| Crystal | Space group | System | Method | Remark | Highest zone-center phonon [cm-1] | experiment |
|---|---|---|---|---|---|---|
| PtTi3 | No. 223 | +2% biaxial strain in the (111) plane | DFT (r2SCAN) | without LO-TO splitting | 305 | - |
| Al2GaB2Sb5 | No. 160 | -1% uniaxial strain along [0001] | DFT (r2SCAN) | without LO-TO splitting | 579 | - |
| TiNbSi4C6 | Pmm2 | - | DFT (r2SCAN) | without LO-TO splitting | 868 | - |
| Mo2V | No. 63 | - | SevenNet-0 (machine-learned potential) | doubtful: it relaxed to a cell whose proportions differ from the given one's by over 8%; without LO-TO splitting | 214 | - |
| PtSnTiS6 | No. 156 | +1.8% shear strain between [1-100] and [11-20] | r²SCAN+D3(BJ) | without LO-TO splitting | 381 | - |
| BiY2SbO8 | No. 65 | - | PET-OMAD-S (machine-learned potential) | without LO-TO splitting | 692 | - |
| H5NCl2 | No. 44 | - | HSE06+D3 | without LO-TO splitting | 3344 | - |
| Bi2O2Se | I4/mmm | +0.5% uniaxial strain along [001] | DFT (r2SCAN) | without LO-TO splitting | 434 | - |
| Cu4PdSr | No. 216 | - | DFT (PBEsol) | without LO-TO splitting | 262 | - |
| AgHfMg4 | No. 123 | - | DFT (PBEsol) | without LO-TO splitting | 245 | - |
| 3R-tantalum(IV) selenide | - | - | HSE06+D3(BJ) | without LO-TO splitting | 268 | - |
| RhMoTaTi | No. 216 | - | PET-OMAD-S (machine-learned potential) | without LO-TO splitting | 236 | - |
| PbPd7 | No. 139 | - | PET-OMAD-S (machine-learned potential) | without LO-TO splitting | 211 | - |
| Cd2YPO6 | No. 148 | - | SevenNet-l3i5+D3(BJ) (machine-learned potential) | without LO-TO splitting | 726 | - |
| SnAuCo | No. 139 | - | hybrid DFT (HSE06) | without LO-TO splitting | 226 | - |
| Nb2ZrTe6 | No. 162 | - | r²SCAN+rVV10 | without LO-TO splitting | 246 | - |
| MgPd5 | Cmmm | - | hybrid DFT (HSE06) | without LO-TO splitting | 253 | - |
| SnSrF6 | No. 149 | +1.8% shear strain between [11-20] and [1-100] | DFT (r2SCAN) | without LO-TO splitting | 589 | - |
| bismuth tellurium bromide | No. 186 | - | r²SCAN+D3(BJ) | without LO-TO splitting | 168 | BiTeBr (ambient-pressure layered phase, BiTeI type, P3m1): highest zone-centre phonon = 152 cm⁻¹ (single crystal, 300 K, Raman spectroscopy) |
| hexagonal Mn3Ge | No. 194 | +2.4% biaxial strain in the (0001) plane | DFT (r2SCAN) | without LO-TO splitting | 256 | - |
| GaSn2 | C2/m | - | DFT-LDA | without LO-TO splitting | 134 | - |
| NbCo4Al | F-43m | +0.75% uniaxial strain along [001] | DFT (r2SCAN) | without LO-TO splitting | 397 | - |
| Pt6TiAl | No. 123 | - | SevenNet-0 (machine-learned potential) | without LO-TO splitting | 204 | - |
| NiMo | No. 51 | - | optB88-vdW | without LO-TO splitting | 245 | - |
| InPtRhZr | No. 119 | - | DFT (PBEsol) | without LO-TO splitting | 219 | - |
| Nb4V | No. 12 | - | HSEsol | doubtful: it relaxed to a cell whose proportions differ from the given one's by over 8%; without LO-TO splitting | 215 | - |
| BiCa2SbO6 | No. 148 | on the lattice of Ba2BiSbO6 | MACE-MPA-0 (machine-learned potential) | without LO-TO splitting | 564 | - |
| Zn5S3SeTe | No. 160 | - | DFT (PBEsol) | without LO-TO splitting | 332 | - |
| RuO2 | P42/mnm | -1.5% biaxial strain in the (001) plane | DFT (PBEsol) | without LO-TO splitting | 753 | unstrained RuO2 (rutile, P42/mnm): highest zone-centre phonon = 716 cm⁻¹ (single crystal, B2g, highest of Raman-active modes only, Raman scattering) |
| AgSi | No. 71 | - | DFT (PBEsol) | without LO-TO splitting | 410 | - |
| CH3Cl | Cmc21 | at 3 GPa | HSE06+D3 | without LO-TO splitting | 3215 | - |
| elemental rhodium | No. 194 | - | PET-MAD-S 1.6 (machine-learned potential) | without LO-TO splitting | 237 | - |